First-principles data

We ran GLLB-SC on elpasolite-type Cs2NaAlF6 ((001) biaxial strain, ε = -1%) and found that its theoretical bandgap energy is 12.52 eV.
We ran M08-SO on MgTlO6I in P312, trigonal (at 16 GPa) and found that its theoretical bandgap energy is 5.74 eV.
When HfTaNb2Ge2 in I4mm, tetragonal is calculated with PBEsol+DMFT, the theoretical bandgap energy is 0.00 eV.
When Pb3Sn2S4Se in R3m (-0.8% biaxial strain in the (0001) plane) is calculated with r2SCAN, the cell parameter a is 4.169 Å, the crystallographic density Dx is 6.782 g cm⁻³, the mean NN distance is 2.945 Å, the distance from sulfur to the closest atom in its first coordination shell is 2.908 Å, the longest center-to-vertex distance in the S coordination polyhedron is 2.983 Å and the out-of-plane strain ε⊥ for the (0001) orientation is 0.955 %.
We ran HLE17 on ordered CsLiSe0.5Te0.5 in P4mm, tetragonal and found that its theoretical bandgap energy is 3.23 eV.
We ran PBEsol on CdZn3SnO6 in R3m, rhombohedral and found that its polycrystalline shear modulus in the Voigt-Reuss-Hill approximation is 32.52 GPa, its isotropic Young's modulus in the Voigt–Reuss–Hill (VRH) scheme is 90.47 GPa, its elastic stiffness coefficient c11 is 190.3 GPa, its elastic stiffness coefficient c12 is 130.7 GPa, its elastic stiffness coefficient c13 is 103.8 GPa and its elastic stiffness coefficient c33 is 188.0 GPa.
We ran LDA on Cu2AuAsSe4 in I-42m, tetragonal and found that its cell volume per atom is 22.4 A^3/atom.
When anti-NiAs-type NbN ((11-20) biaxial strain, ε∥ = +1%, ε⊥ = 0) is calculated with PBEsol, the density of states N(E) averaged over approximately EF ± 0.2 eV is 0.211 states/eV per atom, the mean magnitude of the group velocity on the Fermi surface is 4.499 10⁵ m/s, the strain energy is 5.226 meV per atom and the average in-plane stress (tensile positive) is 7.849 GPa.
When CoPd2Ni in P4/mmm is calculated with LDA, the magnetization M is 0.80 μB per atom.
When W5Al in P4/mmm, tetragonal is calculated with HSE06, the density of states N(E) averaged over approximately EF ± 0.2 eV is 0.639 states/eV per atom.
When HfCu3S4 in P-43m, cubic is calculated with PET-OMat-S (machine-learned potential), the K0 is 36 GPa.
When Ba3FeBi2O9 in P-3m1, trigonal (at 6 GPa) is calculated with PBEsol, the density of states N(E) averaged over approximately EF ± 0.4 eV is 0.252 states/eV per atom, the spin polarization ratio near the Fermi energy is -55.42 % and the largest atomic spin magnetic moment is 2.617 μ_B.
When Zr2GaC in R3m, rhombohedral is calculated with PBEsol, the K0 is 134 GPa.
When B4N3P in Pm, monoclinic is calculated with PET-MAD-S 1.6+D3(BJ) (machine-learned potential) (remark: without LO-TO splitting), the highest Γ-point phonon frequency is 1116 cm-1.
We ran r2SCAN on AgInSb in Fmmm, orthorhombic (remark: doubtful: it relaxed to a cell whose proportions differ from the given one's by over 8%) and found that its E_form is 0.10 eV atom⁻¹.
We ran r2SCAN on HfTiN2 in P-3m1 and found that its E_form is -1.80 eV atom⁻¹.
When CaCo2Si2 in I4/mmm, tetragonal is calculated with PET-MAD-S 1.6 (machine-learned potential), the cell volume per atom is 14.7 A^3/atom.
We ran SevenNet-0 (machine-learned potential) on KHBr2 in I4/mcm, tetragonal and found that its elastic stiffness coefficient c44 is 1.66 GPa, its νH is 0.295, its vL (polycrystal) is 2.175 km s⁻¹, its aggregate shear-wave velocity VS is 1.173 km s⁻¹ and its Debye temperature ΘD from the average sound velocity is 125.0 K.
We ran SevenNet-l3i5 (machine-learned potential) on ordered GeSe0.75Te0.25 in Cmmm, orthorhombic and found that its K0 is 53 GPa. Experimentally, GeSe0.75Te0.25 (alloy, P63mc) has a bulk modulus of 20 GPa (synchrotron powder XRD in a diamond anvil cell).
We ran HSE06 on Ba2MgZnAl in Cm, monoclinic and found that its theoretical bandgap energy is 0.00 eV.
We ran TM on InBi in P63mc and found that its E_form is 0.15 eV atom⁻¹.
We ran r2SCAN on CaNb2O6 in C2/m, monoclinic ((001) biaxial strain, ε∥ = +1%, ε⊥ = 0) (remark: without LO-TO splitting) and found that its highest Γ-point phonon frequency is 857 cm-1. Experiment gives unstrained CaNb2O6 (Pbcn) a highest zone-centre phonon of 904 cm⁻¹ (powder, FT-Raman at room temperature).
When ordered In0.25Al0.75As0.5Sb0.25P0.25 in Pm, monoclinic is calculated with PET-MAD-S 1.6 (machine-learned potential), the minimum optical phonon frequency ω_min at the Γ point (imaginary modes negative) is 45.26 cm-1.
When Rb2ZrCl4Br2 in I4/m is calculated with r2SCAN, the minimum optical phonon frequency ω_min at the Γ point (imaginary modes negative) is 33.08 cm-1.
When Ti6Al2C in P-62m, hexagonal is calculated with LDA, the E_form is -0.37 eV atom⁻¹.
We ran PET-OMAD-S (machine-learned potential) on CsGeSbBr6 in P312 and found that its E_form is -1.00 eV atom⁻¹.
When LuInOSe2 in P4/nmm, tetragonal is calculated with r2SCAN, the polycrystalline shear modulus in the Voigt-Reuss-Hill approximation is 33.41 GPa, the isotropic Young's modulus in the Voigt–Reuss–Hill (VRH) scheme is 88.18 GPa, the elastic stiffness coefficient c11 is 144.3 GPa, the elastic stiffness coefficient c12 is 49.28 GPa and the elastic stiffness coefficient c13 is 57.10 GPa.
We ran PET-OMAD-S (machine-learned potential) on PdAl2Se4 in P-42m, tetragonal and found that its cell volume per atom is 23.4 A^3/atom.
When NaScTe2 in P-3m1 is calculated with PBEsol, the elastic stiffness coefficient c13 is 19.14 GPa, the elastic stiffness coefficient c33 is 57.29 GPa, the elastic stiffness coefficient c44 is 20.23 GPa, the νH is 0.250, the vL (polycrystal) is 3.657 km s⁻¹ and the aggregate shear-wave velocity VS is 2.110 km s⁻¹.
When two-layer pseudowollastonite (CaSiO3) is calculated with G0W0+BSE, the refractive index n at 589 nm with electron-hole interaction is 1.688. In experiments on CaSiO3 (C2/c), the refractive index is 1.611 (pseudowollastonite, at 589 nm).
When CdAu2Sn in Pm, monoclinic is calculated with optB86b-vdW, the density of states N(E) averaged over approximately EF ± 0.2 eV is 0.333 states/eV per atom and the mean magnitude of the group velocity on the Fermi surface is 9.069 10⁵ m/s.
When MnFe2Al3 in P4/mmm, tetragonal is calculated with HSE06 (remark: doubtful: it relaxed to a cell whose proportions differ from the given one's by over 8%), the E_form is -0.08 eV atom⁻¹.